Calculated properties

[CHGNet 0.3.0 (machine-learned potential)] face-centered cubic Cu: volume = 12 Å³ per atom [measured: volume = 11.58 Å³/atom (diffraction)]
[GW (G0W0@PBEsol)] LaYGa2O6 [P4/mmm]: calculated smallest direct gap = 4.938 eV